MoReS4 [Pc, no. 7]
functional: PET-OMat-S (machine-learned potential)
remark: doubtful: it includes the strain energy of another functional's geometry
E_form: -0.61 eV atom⁻¹

ordered Zr0.25Ti0.75Pd3 [P-3m1, no. 164]
functional: optB88-vdW
remark: doubtful: it includes the strain energy of another functional's geometry
E_form: -0.68 eV atom⁻¹

Ta2Nb2CN [P3m1]
functional: PBEsol
E_form: -0.79 eV atom⁻¹

Y2InN [Cmcm, no. 63]
functional: PET-MAD-S 1.6 (machine-learned potential)
E_form: -1.25 eV atom⁻¹

TlIn4I5 [Immm]
functional: PBEsol
E_form: -0.58 eV atom⁻¹

Hf2ZrTi3N6 [Cm]
functional: optPBE-vdW
remark: doubtful: it includes the strain energy of another functional's geometry
E_form: -1.85 eV atom⁻¹

ZrSnSe4 [Cmc21, no. 36]
functional: PET-MAD-S 1.6+D3(BJ) (machine-learned potential)
E_form: -0.96 eV atom⁻¹

YTi2Ni9 [R-3m, no. 166]
functional: N12
E_form: -0.35 eV atom⁻¹

Sc4FeCo3 [I4/mmm, no. 139]
functional: r2SCAN+rVV10
remark: doubtful: it includes the strain energy of another functional's geometry
E_form: -0.15 eV atom⁻¹

Ag2MnSbSe4 [Pmn21, no. 31]
functional: MACE-MPA-0 (machine-learned potential)
E_form: -0.22 eV atom⁻¹

CuAgBrCl3 [P1, no. 1]
functional: rev-vdW-DF2
E_form: -0.54 eV atom⁻¹

Ca2Pd2Au3 [C2/m, no. 12]
functional: SevenNet-l3i5 (machine-learned potential)
E_form: -0.66 eV atom⁻¹

MoRu2Co [P-6m2, no. 187]
functional: PBEsol
E_form: 0.14 eV atom⁻¹

InSb2Se [P-1, no. 2]
functional: HSE06
remark: doubtful: it includes the strain energy of another functional's geometry
E_form: -0.24 eV atom⁻¹

ordered Li2BaAs0.5P1.5 [Amm2, no. 38]
functional: r2SCAN
E_form: -0.98 eV atom⁻¹

ordered Cd0.6Zn0.4Se [Cm, no. 8]
functional: r2SCAN+D3(BJ)-ATM
E_form: -0.77 eV atom⁻¹

Zr7TaC4 [P3m1, no. 156]
functional: r2SCAN+SOC
remark: doubtful: it includes the strain energy of another functional's geometry
E_form: -0.71 eV atom⁻¹

Sn5CdTeSe5 [Cm, no. 8]
functional: BEEF-vdW
remark: doubtful: it includes the strain energy of another functional's geometry
E_form: -0.42 eV atom⁻¹

Ti2Rh6B [Fm-3m, no. 225]
functional: BLYP
remark: doubtful: it includes the strain energy of another functional's geometry
E_form: -0.64 eV atom⁻¹

Cs2KCr3Te6 [C2/m, no. 12]
functional: WC
remark: doubtful: it includes the strain energy of another functional's geometry
E_form: -0.49 eV atom⁻¹

ordered Sr2Si0.5Ge0.5O4 [Pc, no. 7]
functional: SevenNet-0+D3(BJ) (machine-learned potential)
E_form: -2.92 eV atom⁻¹

ordered HfZr5Al0.5Ga0.5Sb2 [Imm2, no. 44]
functional: r2SCAN+D3(BJ)-ATM
E_form: -0.72 eV atom⁻¹

CsH2N [P21/m, no. 11]
functional: HSE06
E_form: -0.36 eV atom⁻¹
observed: CsH2N (P4/nmm): formation enthalpy -118.4 kJ/mol (powder, 298.15 K, National Bureau of Standards selected thermochemical value)

Hf6N5 [C2/m, no. 12]
functional: SOGGA
remark: doubtful: it includes the strain energy of another functional's geometry
E_form: -1.83 eV atom⁻¹

Au5Zn2Al2 [C2/m, no. 12]
functional: PET-OMat-S (machine-learned potential)
E_form: -0.27 eV atom⁻¹

HfNb2WC4 [Cm, no. 8]
functional: HSE06
E_form: -0.58 eV atom⁻¹

LaSc5Al4 [P4/mmm, no. 123]
functional: rev-vdW-DF2
remark: doubtful: it includes the strain energy of another functional's geometry
E_form: -0.38 eV atom⁻¹

Fe3CoPt4 [P4/mmm, no. 123]
functional: HSE06
remark: doubtful: it includes the strain energy of another functional's geometry
E_form: -0.51 eV atom⁻¹

PdPtF8 [Imm2, no. 44]
functional: BLYP
E_form: -1.44 eV atom⁻¹

Hf2CuGe [P21/m, no. 11]
functional: BEEF-vdW
remark: doubtful: it includes the strain energy of another functional's geometry
E_form: -0.40 eV atom⁻¹

Al5GaP5As [P1, no. 1]
functional: SCAN+rVV10
remark: doubtful: it includes the strain energy of another functional's geometry
E_form: -0.66 eV atom⁻¹

Hf2Nb3MoN6 [Amm2, no. 38]
functional: TM
remark: doubtful: it includes the strain energy of another functional's geometry
E_form: -1.28 eV atom⁻¹